Calculated properties

When BaBPO5 [P3121] is calculated with r²SCAN, the volume per atom is 12.9 Å^3/atom. Measurements on it find a volume of 12.75 Å³/atom (diffraction).